Computed values

tetragonal Ga2PoS4 in I4/m, tetragonal, +3.6% equibiaxial strain in (001), other strain components zero by r2SCAN => static dielectric constant κ 13.2
Sc3Zr in P4/mmm by r2SCAN => bulk resistivity at room temperature 73.2 μΩ-cm
Na2AcYTe2S2 in P2/m by PET-OMat-S (machine-learned potential) => volume per atom 31.0 Å³ per atom
monoclinic Nb2Ta2Ti in C2/m, monoclinic by optB88-vdW => N(E) within ~0.2 eV of EF 1.580 states/eV per atom
AlB2-type B2Nb in P6/mmm, hexagonal by PET-OMAD-S (machine-learned potential) => volume per atom 9.1 Å³ per atom
monoclinic Au3BiSe4 in C2/m, monoclinic by r2SCAN => softest optical mode frequency at q = 0 (negative if unstable) -92.91 cm-1
trigonal Au2GeSTe2 in P3m1, trigonal by PBEsol => ΔHf -0.04 eV per atom
monoclinic Cs2I4InNa in P2/m, monoclinic, +2% (001) biaxial strain by HSE06 => calculated band gap Eg 3.42 eV
3R β-CCuNS in R3m, rhombohedral by HSE06 => calculated smallest direct gap 3.767 eV; vs observed: CCuNS (rhombohedral beta-CCuNS, R3m): smallest direct gap = 3.84 eV (film, UV-vis absorption)
SrCa4CdTe6 in C2/m by rev-vdW-DF2 => softest optical mode frequency at q = 0 (negative if unstable) 33.01 cm-1
cubic BiK2Na in F-43m, cubic by PBEsol => volume per atom 34.3 Å³ per atom
cubic SiV in P2_13, cubic by SCAN => N(E) within ~0.2 eV of EF 0.444 states/eV per atom
rhombohedral Al3GaP2Sb2 in R3m, rhombohedral, shear strain of +3.6% between the [11-20] and [1-100] directions by PET-MAD-S 1.6 (machine-learned potential) => softest optical mode frequency at q = 0 (negative if unstable) 44.43 cm-1
cubic Au3Ge in Pm-3m, cubic by r2SCAN+D3(BJ)+SOC (remark: doubtful) => ⟨vF⟩ 8.673 10⁵ m/s
tetragonal GeSi2 in I-4m2, tetragonal, +2.4% uniaxial strain parallel to [001] by PBEsol on HSE06 bands + SOC => directionally averaged hole mobility at 300 K 3815 cm²/(V s), hole mobility parallel to the applied stress at 300 K 3374 cm²/(V s), average hole mobility perpendicular to the stress at 300 K 4035 cm²/(V s)
orthorhombic ordered Sn0.5Ge0.25Si0.25 in Fmm2, orthorhombic by PET-MAD-S 1.6 (machine-learned potential) => Debye temperature from elastic wave velocities 237.6 K
orthorhombic Al5As2P2Sb in Imm2, orthorhombic by M06-2X => calculated band gap Eg 3.68 eV
hexagonal Al3Si2Y3Zn in P-62m, hexagonal by LDA => volume per atom 18.6 Å³ per atom
monoclinic BiF5Sr in C2/c, monoclinic by DD-r2SCANH => calculated band gap Eg 7.93 eV
hexagonal IrRh in P-6m2, hexagonal by r2SCAN => compression modulus 330 GPa
rhombohedral CrNY2 in R-3m, rhombohedral by MS-B86bl => volume per atom 20.7 Å³ per atom
orthorhombic CN3Nb2Ti2 in Amm2, orthorhombic by PBEsol => Debye temperature from elastic wave velocities 739.5 K
orthorhombic Ca2SrZn2 in Cmmm, orthorhombic by SOGGA => volume per atom 30.4 Å³ per atom
tetragonal Ag2Hf3Pd6Zr in I4mm, tetragonal by PBEsol => volume per atom 16.9 Å³ per atom